First-principles data

* ScZrBi (space group I4/mmm): LDA mean density of states in a window of roughly ±0.2 eV centred on EF 1.079 states/eV per atom
* MgPb3Se3Te (space group R3m): HSE lowest optical phonon frequency at Γ (imaginary shown as negative) 34.68 cm-1
* BaSn2I6 (space group R-3m, #166): r2SCAN+rVV10 (remark: without LO-TO splitting) top zone-centre optical mode 143 cm-1
* HgSn3S2Te2 (space group Cm, #8): HSE formation enthalpy -0.20 eV/atom
* SrMg3S4 (space group Cmmm, #65): GGA-PBEsol transverse sound velocity vt of the polycrystalline aggregate 3.771 km/s, Debye temperature (elastic) 461.3 K
* Cs2GaCl5 (space group I4mm, #107): r²SCAN mean high-frequency relative permittivity 2.485, directionally averaged long-wavelength refractive index 1.576, birefringence (ne − no) -0.035
* MgGeN2 (space group R3m, #160): PET-OMat-S (machine-learned potential) mean atomic volume 12.3 A^3/atom
* CdO (space group Cmc21, #36): MACE-MPA-0 (machine-learned potential) mean atomic volume 17.0 A^3/atom [measured: CdO (Fm-3m): volume = 12.94 Å³/atom (diffraction)]
* chalcopyrite CdSiAs2 (space group I-42d): HSE calculated energy band gap 1.44 eV [measured: band gap = 1.55 eV (chalcopyrite, at Γ)]
* Zr4Cu (space group I4/mmm, #139): r2SCAN+SOC mean density of states in a window of roughly ±0.2 eV centred on EF 0.854 states/eV per atom
* Zr3N2 (space group R-3m), at 1.5 GPa: PET-OMat-S (machine-learned potential) mean atomic volume 14.5 A^3/atom
* 8H-SiC (space group P63mc): GGA-PBEsol lowest optical phonon frequency at Γ (imaginary shown as negative) 109.7 cm-1, lattice thermal conductivity at 300 K, averaged over x, y and z 349.6 W m-1 K-1, κL (⊥ c, 300 K) 392.8 W m-1 K-1, c-axis lattice thermal conductivity at 300 K 263.2 W m-1 K-1, Tr(κL)/3 at 300 K with zero isotopic mass variance 395.4 W m-1 K-1 [measured: SiC (4H, P63mc): thermal conductivity = 345 W/(m K) (single crystal, along c, 300 K, semi-insulating); SiC (6H, P63mc): thermal conductivity = 4.9 W/(cm K) (298 K), thermal conductivity = 4.9 W/(cm K), or 490 W/(m K) (in the basal plane, 298 K)]